First-principles data

Q: What does PET-OMAD-S (machine-learned potential) give for Sr$_3$Ga$_2$SnPb [Imm2] (remark: without LO-TO splitting)?
A: The highest zone-center phonon frequency is 245 cm⁻¹.

Q: What does PET-OMat-S+D3(BJ) (machine-learned potential) give for HfSnPtSe$_6$ [R3] ((0001)-plane biaxial strain: +2.4%) (remark: without LO-TO splitting)?
A: The highest zone-center phonon frequency is 212 cm⁻¹.

Q: What does r²SCAN+D3(BJ) give for BeMg$_3$Se$_2$Te$_2$ [Pmm2] (remark: without LO-TO splitting)?
A: The highest zone-center phonon frequency is 461 cm⁻¹.

Task: estimate the DFT-PBEsol result for AgCd$_2$AlTe$_4$ [I-42m] (external pressure of 3 GPa) (remark: without LO-TO splitting).
Answer: highest zone-center phonon frequency 321 cm⁻¹

Task: estimate the DFT-HSE06 result for K$_2$VCl$_3$F [Immm] (remark: not the ground state; without LO-TO splitting).
Answer: highest zone-center phonon frequency 400 cm⁻¹

Task: estimate the SevenNet-0+D3(BJ) (machine-learned potential) result for Mg2AgGaSe4 [I-42m] (remark: without LO-TO splitting).
Answer: highest zone-center phonon frequency 267 cm⁻¹

Task: estimate the rev-vdW-DF2 result for Cs$_2$O [P-3m1] (remark: without LO-TO splitting).
Answer: highest zone-center phonon frequency 286 cm⁻¹

Task: estimate the DFT-PBEsol result for Au$_2$HgSnS$_3$Te [Cm] (remark: without LO-TO splitting).
Answer: highest zone-center phonon frequency 331 cm⁻¹

In experiments on unstrained Ga4Se3S (alloy, P-6m2), the highest zone-centre phonon is 324.9 cm⁻¹ (300 K, Raman scattering).
Q: What does r²SCAN+D3(BJ) give for Ga$_4$Se$_3$S [P6$_3$mc] ((0001)-plane biaxial strain: -1.2%) (remark: without LO-TO splitting)?
A: The highest zone-center phonon frequency is 342 cm⁻¹.

Q: What does DFT-r2SCAN give for K$_2$TlAsBr$_6$ [R3] (fixed K$_2$TlAsCl$_6$ cell) (remark: without LO-TO splitting)?
A: The highest zone-center phonon frequency is 180 cm⁻¹.

Q: What does DFT-PBEsol give for NaC$_2$S$_2$ [C2/m] (remark: without LO-TO splitting)?
A: The highest zone-center phonon frequency is 1468 cm⁻¹.

Q: What does DFT-PBEsol give for V2MoRe [F-43m] (on the lattice of V2MoCr) (remark: without LO-TO splitting)?
A: The highest zone-center phonon frequency is 335 cm⁻¹.

Task: estimate the DFT-r2SCAN result for Ta2Si [I4/mcm] (-1.5% biaxial strain in the (001) plane) (remark: without LO-TO splitting).
Answer: highest zone-center phonon frequency 439 cm⁻¹

Q: What does N12 give for Cd$_2$Hg$_3$STe$_4$ [Cm] (-1.6% uniaxial deformation along [010]) (remark: without LO-TO splitting)?
A: The highest zone-center phonon frequency is 249 cm⁻¹.

Task: estimate the DFT-HSE06 result for Ti$_3$Mo$_2$ [R-3m] (under biaxial strain of +2% in the (0001) plane, other dimensions fixed) (remark: without LO-TO splitting).
Answer: highest zone-center phonon frequency 258 cm⁻¹

Q: What does GAM give for In$_3$AlAs$_2$Sb$_2$ [Pmm2] (+3% strain along [010], no Poisson relaxation) (remark: without LO-TO splitting)?
A: The highest zone-center phonon frequency is 290 cm⁻¹.

Task: estimate the DFT-r2SCAN result for Ba$_3$SrAu$_2$O$_4$Cl$_2$ [Cm] (remark: without LO-TO splitting).
Answer: highest zone-center phonon frequency 591 cm⁻¹

Experiment gives unstrained LuVO4 (I41/a) a highest zone-centre phonon of 830 cm⁻¹ (Raman).
Q: What does DFT-PBEsol give for scheelite-type LuVO$_4$ ((110)-plane biaxial strain: -1%) (remark: without LO-TO splitting)?
A: The highest zone-center phonon frequency is 836 cm⁻¹.

In experiments on PdSe2 (orthorhombic puckered pentagonal layered, Pbca) at ambient pressure, the highest zone-centre phonon is 271.5 cm⁻¹ (300 K, Raman).
Q: What does vdW-DF-C09 give for 1T-PdSe2 [P-3m1] (at 1 GPa) (remark: without LO-TO splitting)?
A: The highest zone-center phonon frequency is 231 cm⁻¹.

Task: estimate the DFT (LDA) result for CsIrS2 [P-3m1] (remark: without LO-TO splitting).
Answer: highest zone-center phonon frequency 357 cm⁻¹

Q: What does DFT-PBEsol give for Ti$_2$Pd$_2$Cu$_2$InAl [P-4m2] (remark: without LO-TO splitting)?
A: The highest zone-center phonon frequency is 302 cm⁻¹.

Q: What does PET-OMat-S (machine-learned potential) give for Nb$_2$Ti$_2$CN [Pm] (remark: without LO-TO splitting)?
A: The highest zone-center phonon frequency is 642 cm⁻¹.

Q: What does DFT-r2SCAN give for Ni3ZnC [Pm-3m] (+1.6% biaxial strain in the (001) plane) (remark: without LO-TO splitting)?
A: The highest zone-center phonon frequency is 652 cm⁻¹.

Q: What does DFT-PBEsol give for Ru$_2$Ni$_2$Co [Immm] (remark: without LO-TO splitting)?
A: The highest zone-center phonon frequency is 256 cm⁻¹.